{"formula": "Ba1 Cu2 Ge1 S4", "sg": "#23", "xc": "DFT-LDA", "calculated electronic band gap [eV]": 0.28, "experimental value": "Ba1 Cu2 Ge1 S4 (P3121): band gap 2.49 eV (UV-vis diffuse reflectance)"}
{"formula": "SnH3Cl", "sg": "Cmc21", "xc": "HSE12", "calculated electronic band gap [eV]": 6.09}
{"formula": "Cd1 Hg3 S2 Se2", "sg": "#35", "case": "with the lattice vectors of Hg3PbS2Se2", "xc": "revM11", "calculated electronic band gap [eV]": 4.84}
{"formula": "ordered In0.75Al0.25Sb", "sg": "#123", "xc": "HSE06 hybrid DFT", "calculated electronic band gap [eV]": 0.00}
{"formula": "Ag3 Mg1 Ni3 Sc5", "sg": "#44", "xc": "HSE12s", "calculated electronic band gap [eV]": 0.00}
{"formula": "Cu4 Ge1 Se4 Si1 Te4 Zn2", "sg": "#38", "case": "with the lattice vectors of Cu4Zn2SiGeS4Te4", "xc": "HSE06 hybrid DFT", "calculated electronic band gap [eV]": 0.56}
{"formula": "Sc4AgNi2Cd", "sg": "R-3m", "xc": "HISS", "calculated electronic band gap [eV]": 0.00}
{"formula": "Al2 Se3 Te1 Tl2", "sg": "#6", "xc": "rMGGAC", "calculated electronic band gap [eV]": 1.41}
{"formula": "Ag2 Cd1 Ge1 Se2 Te2", "sg": "#1", "xc": "DFT (PBEsol)", "calculated electronic band gap [eV]": 0.00}
{"formula": "Al4 Ca1 Pt6 Sr1", "sg": "#191", "case": "with the lattice vectors of SrCaPt6Ga4", "xc": "PBEsol+SOC", "calculated electronic band gap [eV]": 0.00}
{"formula": "Cs3 F6 Rh1", "sg": "#148", "xc": "DD-RSH-CAM", "calculated electronic band gap [eV]": 9.04}
{"formula": "N2 Nb1 Sc1", "sg": "#164", "xc": "DFT (PBEsol)", "calculated electronic band gap [eV]": 0.00}